Calculated properties

GW (G0W0 from HSE06) predicts that γ-lead tetragermanate has a theoretical lowest direct band-gap energy E_dir of 6.159 eV. HSE06 predicts that trigonal P₂Pb₃Se₆ [P-3] (uniaxial [1-100] strain of -1%) has a theoretical lowest direct band-gap energy E_dir of 1.898 eV, a strain energy of 0.265 meV/atom and a uniaxial normal stress (compression negative) of -0.255 GPa. ωB97X predicts that triclinic C₄H₈N₁₀O₈ [P-1] ((010)-plane biaxial strain: -0.8%) has a theoretical lowest direct band-gap energy E_dir of 8.656 eV. HSE06@PBE predicts that a sheet of ZrS2 has a theoretical lowest direct band-gap energy E_dir of 2.901 eV. rVV10 gives monoclinic C₆H₁₀F₆N₂Si [P2/c] a theoretical lowest direct band-gap energy E_dir of 4.305 eV. B1WC predicts that monoclinic BaLiS₃Y [P2₁/m] has a theoretical lowest direct band-gap energy E_dir of 2.708 eV. LDA predicts that triclinic Cl₆PdS₂ [P-1] has a theoretical lowest direct band-gap energy E_dir of 1.322 eV. HSE06 predicts that trigonal Al₃As₂InSb₂ [P3m1] has a theoretical lowest direct band-gap energy E_dir of 0.388 eV. WC predicts that Li5PSe [P4/mmm] has a theoretical lowest direct band-gap energy E_dir of 2.006 eV. HSE06 gives monoclinic AlAsGa₂In₂P₄ [Cm] (+2.4% [100] uniaxial strain, lateral dimensions fixed) a theoretical lowest direct band-gap energy E_dir of 1.698 eV, a strain energy of 5.988 meV/atom and a uniaxial normal stress (compression negative) of 3.431 GPa. HSE06 gives trigonal AsO₆SbSr [P312] ([1-100], [0001] shear strain component = +3%) a theoretical lowest direct band-gap energy E_dir of 5.168 eV and a median energy of optical excitations of 11.94 eV. SCAN+rVV10 predicts that tetragonal Ba₄MgO₅ [I4/m] has a theoretical lowest direct band-gap energy E_dir of 2.611 eV. PBE0 gives YZnPSe [R-3m] a theoretical lowest direct band-gap energy E_dir of 2.340 eV. HSEsol gives cubic Li₉NO₃ [Pm-3m] a theoretical lowest direct band-gap energy E_dir of 4.368 eV and a median energy of optical excitations of 9.593 eV. MS-PBEl predicts that MoWN4 [P-6m2] (+3% biaxial strain in the (11-20) plane, other dimensions held) has a theoretical lowest direct band-gap energy E_dir of 1.022 eV. sX-LDA predicts that monoclinic Al₃AsS₃ [Cm] has a theoretical lowest direct band-gap energy E_dir of 1.878 eV and a median energy of optical excitations of 6.421 eV. HSE06 gives trigonal Ge₆SSe₃Te₂ [P3m1] a theoretical lowest direct band-gap energy E_dir of 0.902 eV and a hole effective mass (harmonic mean over directions) of 0.419 m_0. HSE06 predicts that SiO2 [Ia-3d] (-1.5% biaxial strain in the (111) plane) has a theoretical lowest direct band-gap energy E_dir of 7.436 eV. Experiment gives unstrained SiO2 (P42/mnm) an optical gap of 8.75 eV (single crystal, 290 K, optical absorption threshold). DD-RSH-CAM predicts that rhombohedral Cl₆LiNaSn₂ [R3] has a theoretical lowest direct band-gap energy E_dir of 5.039 eV. HSE06 gives SnGe5S3Te3 [Cm] a theoretical lowest direct band-gap energy E_dir of 0.541 eV. HSE06 gives orthorhombic AlGaIn₂N₄ [Imm2] ((001)-plane biaxial strain: +2%) a theoretical lowest direct band-gap energy E_dir of 1.725 eV, a strain energy of 5.978 meV/atom and a mean in-plane stress σ_∥ (positive = tensile) of 3.593 GPa. HSE06 gives monoclinic Be₂Mg₅S₈Zn [C2] a theoretical lowest direct band-gap energy E_dir of 4.461 eV. GW (G0W0 from PBE) predicts that monoclinic AgAuCl₄ (silver tetrachloroaurate) [C2/m] (uniaxial [001] strain of +3%) has a theoretical lowest direct band-gap energy E_dir of 2.890 eV. HSE06+D3 predicts that C7H7NO2Se4 [P21/c] (on the lattice of C7H7NO2S4) has a theoretical lowest direct band-gap energy E_dir of 2.290 eV and a hole effective mass (harmonic mean over directions) of 2.271 m_0.